First-principles data

Q: What does hybrid DFT (HSE06) give for SnSiO4 (No. 20)?
A: The calculated bandgap energy is 4.9 eV.

Q: What does GFN1-xTB (tight binding) give for an isolated sheet of carbon (C) (-3% biaxial strain in its plane)?
A: The calculated bandgap energy is 0.0 eV.

Task: estimate the HSE06@PBE result for alpha-alumina (No. 167) (at 15 GPa).
Answer: calculated bandgap energy 8.7 eV
When Al2O3 (sapphire, R-3c) at ambient pressure is measured, the band gap is 8.86 eV (perpendicular orientation).

Task: estimate the DFT-PBE result for HfNbSi2O8 (P2) (-2.4% uniaxial strain along [100]).
Answer: calculated bandgap energy 0.0 eV

Task: estimate the hybrid DFT (HSE06) result for HfPtS4 (No. 12).
Answer: calculated bandgap energy 1.4 eV

Task: estimate the DFT (LDA) result for CsRbMgSe2 (No. 115).
Answer: calculated bandgap energy 1.3 eV

Q: What does GW (G0W0@PBEsol) give for In3GaP4 (P-43m) (-3% biaxial strain in the (001) plane)?
A: The calculated bandgap energy is 1.4 eV.
In the lab, In0.75Ga0.25P (P63mc) shows a band gap of 1.6 eV (nanostructure, 10 K, photoluminescence assigned to band-to-band emission).

Q: What does HSE06@PBE give for WMoS2Se2 (No. 187) (-2% uniaxial strain along [1-100])?
A: The calculated bandgap energy is 1.3 eV.
Measurements on WMoS2Se2 (alloy, P63/mmc) find an optical gap of 1.74 eV (nanostructure, UV-Vis absorbance).

Task: estimate the DFT-PBEsol result for an isolated sheet of ScSbSe2Te (+0.5% biaxial strain in its plane).
Answer: calculated bandgap energy 0.6 eV

Task: estimate the GW (G0W0@PBE) result for Li6NBr3 (Fm-3m) (at 8 GPa).
Answer: calculated bandgap energy 3.9 eV

Q: What does PBE0 give for 3C-SiC (F-43m)?
A: The calculated bandgap energy is 3.0 eV.
As measured, SiC (F-43m) has a band gap of 2.3 eV (β, sphalerite, 298 K).

Task: estimate the PBE0@PBE result for CaHfMoO6 (No. 216).
Answer: calculated bandgap energy 3.8 eV

Q: What does HSE03 give for BaCaZr2O6 (No. 225)?
A: The calculated bandgap energy is 4.5 eV.

Q: What does r²SCAN+rVV10 give for WMoSSe3 (No. 156)?
A: The calculated bandgap energy is 0.8 eV.

Task: estimate the MS2 result for W2SSe3 (No. 156).
Answer: calculated bandgap energy 0.9 eV

Q: What does r²SCAN0 give for HfGe2TiO8 (No. 12) (on the lattice of HfZr2TiO8)?
A: The calculated bandgap energy is 3.4 eV.